(001) Cs$_{3}$HF$_{2}$ surface in Immm, 12.8 Å thick film; PBEsol+D3(BJ); conduction band minimum below the vacuum level: 0.67 eV
(11-20) Be$_{3}$CdS$_{3}$Se surface in R3m, 7.2 Å thick film; r2SCAN meta-GGA; conduction band minimum below the vacuum level: 3.21 eV
Bi$_{3}$SbSe$_{2}$Te$_{4}$, 2D form; LAK (remark: doubtful); conduction band minimum below the vacuum level: 4.06 eV
WMoO$_{6}$ in Pm, 2D form, 2L; DFT-LDA (remark: doubtful); conduction band minimum below the vacuum level: 7.35 eV
(100) YSc$_{2}$InN$_{4}$ surface in I-4m2, 9.3 Å thick film; DFT (PBEsol); conduction band minimum below the vacuum level: 2.78 eV
(001) rutile titanium dioxide surface, 4.5 Å thick film; vdW-DF; conduction band minimum below the vacuum level: 3.95 eV [experimental value: TiO2 (rutile, P42/mnm): electron affinity 4 eV (single crystal, vacuum-reduced n-type, derived using Au work function 4.9 eV, Au Schottky barrier height)]
InGaS$_{2}$ in P-3m1, 2D form, 2L; PBE0@PBE; conduction band minimum below the vacuum level: 3.73 eV
(010) α-tin monosulfide surface in Pnma, 6.0 Å thick film; HSE06@PBE; conduction band minimum below the vacuum level: 4.15 eV [experimental value: SnS (Pnma): electron affinity 3.65 eV (single crystal, 300 K, XPS and IPES)]
(110) zinc-blende ZnO surface, 9.7 Å thick film; DFT (PBEsol); conduction band minimum below the vacuum level: 4.91 eV [experimental value: ZnO (P63mc): electron affinity 4.2 eV]
BiSbSeTe$_{2}$ in R3m, 2D form, 2L; DFT-LDA (remark: doubtful); conduction band minimum below the vacuum level: 4.74 eV
(111) fluorite calcium fluoride surface, 12.6 Å thick film; r2SCAN meta-GGA; conduction band minimum below the vacuum level: 0.89 eV
Mg2Cd2HgTeSe4 in C2, (100) surface, 9.7 Å film; DFT (PBEsol); conduction band minimum below the vacuum level: 4.75 eV
(010) Ga$_{2}$AlAs$_{3}$ surface in Imm2, 6.0 Å thick film; PBE+D3; conduction band minimum below the vacuum level: 4.91 eV
Bi$_{3}$SbTe$_{6}$ in Cm, 2D form, 1 ML; DFT-LDA; conduction band minimum below the vacuum level: 4.35 eV
(010) NiNbO$_{4}$ surface in P2/c, 10.9 Å thick film; r2SCAN+rVV10; conduction band minimum below the vacuum level: 7.90 eV
tungsten diselenide (WSe$_{2}$), 2D form; DFT (PBEsol); conduction band minimum below the vacuum level: 3.46 eV
(110) cubic CsO$_{4}$Cl surface, 8.6 Å thick film; DFT (PBE) (remark: doubtful: the cell's symmetry or starting geometry may have kept it from a lower structure); conduction band minimum below the vacuum level: 1.84 eV
bismuth sulfoiodide (BiSI) in Pnma, (010) slab, 6.2 Å thick film; r2SCAN meta-GGA; conduction band minimum below the vacuum level: 3.98 eV [experimental value: BiSI (Pnma): electron affinity 4.3 eV (film, nanostructure, UPS ionisation energy minus optical gap)]
Bi2Sb2S3Te3 in Cm, sheet, 1 layer; HSE06@PBE; conduction band minimum below the vacuum level: 4.44 eV
HfO2 in P42/nmc, (100) surface, 5.4 Å film; DFT (PBEsol); conduction band minimum below the vacuum level: 2.10 eV [experimental value: HfO2 (phase not stated): electron affinity 2.7 eV]
Ge2TeSe, sheet; r2SCAN meta-GGA; conduction band minimum below the vacuum level: 3.34 eV
rhombohedral bismuth selenide, 2D form, 2L; PBE+D3(BJ); conduction band minimum below the vacuum level: 5.09 eV
ScPO4 in I-4, (100) surface, 11.4 Å film; r2SCAN meta-GGA; conduction band minimum below the vacuum level: 3.37 eV
In$_{2}$SeS in P3m1, 2D form, 3L; PBE+D3(BJ) (remark: doubtful); conduction band minimum below the vacuum level: 4.85 eV
rock-salt CsF in Fm-3m, (110) surface, 4.3 Å film; DFT (PBEsol); conduction band minimum below the vacuum level: 0.82 eV
BiSb$_{3}$Se$_{4}$Te$_{2}$ in Pm, 2D form, 2L; r2SCAN+D3(BJ) (remark: doubtful); conduction band minimum below the vacuum level: 4.71 eV
Ge2PBr in Pmn21, sheet, 1 layer; DFT (PBE); conduction band minimum below the vacuum level: 4.14 eV
(110) rock-salt barium selenide surface, 6.9 Å thick film; DFT (PBE); conduction band minimum below the vacuum level: 2.47 eV [experimental value: BaSe (cubic, Fm-3m): electron affinity 0.95 eV (298 K)]
(10-10) 2H-aluminum phosphide surface, 10.0 Å thick film; HSE06@PBE; conduction band minimum below the vacuum level: 3.60 eV
lonsdaleite (C) in P63/mmc, (10-10) surface, 10.8 Å film, hydrogen-capped; PBE+D3(BJ); conduction band minimum below the vacuum level: 0.90 eV
SiGe in Pmma, (001) surface, 22.0 Å film, hydrogen-capped; HSE06@PBE; conduction band minimum below the vacuum level: 3.56 eV
wurtzite MgSe in P63mc, (11-20) surface, 6.3 Å film; HSE06@PBE; conduction band minimum below the vacuum level: 2.97 eV